Computed values

Formula  Symmetry  Functional  Volume [Å³/atom]  expt.
AgTaS<sub>3</sub>  Cmcm, no. 63  BEEF-vdW  19.3  volume = 18.39 Å³/atom (diffraction)